Calculations on F12 Mn3 Na2 (#148) with r2SCAN+U yield a formation energy of -2.79 eV/atom.
Calculations on Ca1 Si1 Zn1 (#194) with DFT (PBE) yield a formation energy of -0.46 eV/atom.
Calculations on Fe4V3O12 (P1) with r2SCAN+U yield a formation energy of -1.97 eV/atom.
Calculations on Cs2CuO2 (I4/mmm) with HSE06 hybrid DFT yield a calculated least direct gap of 2.10 eV and a density of 4.46 g/cm³.
With HSE06+D3, we obtain for Al1 Br1 Se1 (#58) a net magnetic moment of 0.00 μB/atom.
With r2SCAN meta-GGA, we obtain for Cu1 Mo2 O8 Sc1 (#12) a volume of 23.6 Å³/atom.
Calculations on Eu2CrTaO6 (Fm-3m) with r2SCAN+U yield a formation energy of -3.17 eV/atom.
With HSE06 hybrid DFT, we obtain for antifluorite dirubidium oxide (#225) a calculated band gap of 2.68 eV.
Calculations on α-tungsten(VI) chloride with r2SCAN meta-GGA yield a volume of 27.6 Å³/atom. In experiments on it, the volume is 25.50 Å³/atom (diffraction).
Calculations on Sm3 Tl5 (#63) with DFT (PBE) yield a volume of 28.3 Å³/atom.
With a study of an altermagnet's splitting in HSE06 (with r2SCAN's k-mesh correction), we obtain for α-manganese(II) telluride (remark: from a coarse k-mesh) a mean altermagnetic splitting in HSE06 of 0.220 eV.
With r2SCAN meta-GGA, we obtain for Ca1 Cu2 F9 (#150) a volume of 12.5 Å³/atom.
With r2SCAN meta-GGA, we obtain for Mn1 Rh1 Sn4 (#97) a volume of 20.2 Å³/atom.
With r2SCAN meta-GGA, we obtain for MgCdV2O6 (P21/m) a formation energy of -2.45 eV/atom.
Calculations on SrCaO2 (I41/amd) with G0W0 with the Bethe-Salpeter equation (from r2SCAN) yield a calculated optical gap by G0W0 and the Bethe-Salpeter equation of 5.50 eV, an energy of the lowest direct exciton by G0W0 and the Bethe-Salpeter equation of 5.50 eV and a calculated binding energy of the exciton that the optical gap counts of 0.48 eV.
With r2SCAN meta-GGA, we obtain for GdY2H4 (P3m1) a volume of 15.4 Å³/atom.
With r2SCAN meta-GGA, we obtain for Cu1 Li3 Te2 (#122) a net magnetic moment of 0.00 μB/atom.
With r2SCAN+U fit to orders, Monte Carlo, we obtain for Co1 F1 I4 Lu1 (#112) (transition: Néel) a Néel temperature by the fit to orders of 1 K.
With r2SCAN+rVV10, we obtain for ScCrO3 (Pnma) a density of 4.89 g/cm³ and a cohesive energy of 6.49 eV/atom.
Calculations on calcium scandium oxide (CaSc2O4) (#63) with DFT (PBE) yield a density of 3.81 g/cm³, an energy above competing phases of 12 meV/atom and a cohesive energy of 6.60 eV/atom. Measurements on CaSc2O4 (Pnma) find a density of 3.89 g/cm³.
Calculations on Co3 Li1 Na1 S4 (#156) with r2SCAN+rVV10 yield a net magnetic moment of 0.00 μB/atom.
With r2SCAN meta-GGA, we obtain for Cr1 Ga2 Mo1 O6 (#146) a volume of 10.2 Å³/atom.
With r2SCAN+U, we obtain for Mn1 O5 Sr4 (#2) a net magnetic moment of 0.00 μB/atom.
Calculations on Cu1 K2 O4 Pt1 (#65) (element: Cu) with PBEsol+U+V yield a mean U by linear response of 9.50 eV, a mean V to the ligands by linear response of 1.07 eV and a d share of the valence-band top by PBEsol+U+V of 20 %.